Nd2Mn3Cu9P7 (P-6): theory against experiment

Volume: calculated: r2SCAN 14.51 Å³/atom | experiment: 14.72 Å³/atom (173 K, diffraction)